A7 Sb (at p = 3 GPa) was studied in revTPSS, where its volume per atom equals 28 Å³/atom. Experiment gives Sb (R-3m) at ambient pressure a volume of 29.99 Å³/atom (78 K, diffraction).